First-principles data

According to VASP (PBEsol), a crystal of WS$_{2}$ with niobium doping of 10^19.5 per cm³, thermally annealed at 425 °C following 1000 °C growth at anion share 0.75 under hydrogen at 10^−3.5 bar (remark: hydrogen from H2 or its compound with the anion, whichever gives it the lower chemical potential) has a log10 of the holes per cm³ of 18.99 and a supersaturation of -0.852 eV.
According to r2SCAN+rVV10, CsBeBN$_{2}$ (space group Pmc2$_{1}$) has a density of 4.15 g/cm³ and a cohesive energy of 5.15 eV/atom.
Experimentally, Cd2P2O7 (P-1) has a density of 4.965 g/cm³ (288 K). At the PBE0 level, cadmium pyrophosphate (space group C2/m) shows a calculated least direct gap of 6.25 eV and a density of 4.79 g/cm³.
At the HSE level, TlAlS2 (space group C2/c) shows a calculated least direct gap of 3.30 eV, a density of 4.38 g/cm³ and an energy above competing phases of 18 meV/atom.
According to HSE, KCaBi (space group Pnma) has a calculated least direct gap of 1.42 eV.
According to HSE, HfZr2Ir3Sb3 (space group Imm2) has a calculated band gap of 2.1 eV.
At the GGA-PBEsol level, ThRuGe$_{2}$ (space group Pnma) shows a density of 10.31 g/cm³ and a states at Fermi level of 0.31 per eV per atom.
According to r2SCAN+rVV10, the (110) surface of Hf2CuSb3 (space group P-4m2) has a work function of 4.6 eV.
At the r2SCAN+rVV10 level, Pb2SeCl2 (space group P-3m1) shows a magnetic moment of 0.0 μB/atom.
According to HSE (33% exact exchange) defect energies in mass action, Na-doped (10^18.57 cm⁻³) SnSe alloyed with 30% SnS and grown at 300 °C with an anion share of 1 has a log10 of the holes per cm³ of 18.58, a log10 of the compensating charge per cm³ of 12.41, a log10 of the solubility per cm³ of 18.84 and a supersaturation of -0.0610 eV.
According to our DFT code (r2SCAN), 4H-SiC co-doped with Ga (10^18 cm⁻³) and Ge (10^19 cm⁻³) and grown at 1500 °C with an anion share of 1 has a log10 of the holes per cm³ of 17.28, an acceptor level of 0.183 eV and a supersaturation of -0.494 eV.
At the r²SCAN level, K3BN2 (space group P21/c) shows a magnetic moment of 0.0 μB/atom.
At the GGA-PBE level, LiGaGe (space group P6$_{3}$mc) shows a formation energy of -0.3 eV/atom.
According to r²SCAN, UCu$_{2}$Si$_{2}$ (space group I4/mmm) has a density of 8.80 g/cm³, an energy above competing phases of -72 meV/atom, a cohesive energy of 4.95 eV/atom and a states at Fermi level of 0.44 per eV per atom.
Experiment gives ThAl2 (P6/mmm) a volume of 23.13 Å³/atom (diffraction). According to r²SCAN, ThAl$_{2}$ (space group P6/mmm) has a volume of 23 Å³/atom.
At the r²SCAN level, Zr$_{4}$Cu$_{3}$Ge$_{8}$ (space group P$\bar{4}$2m) shows a density of 7.26 g/cm³, a cohesive energy of 4.84 eV/atom and a states at Fermi level of 0.505 per eV per atom.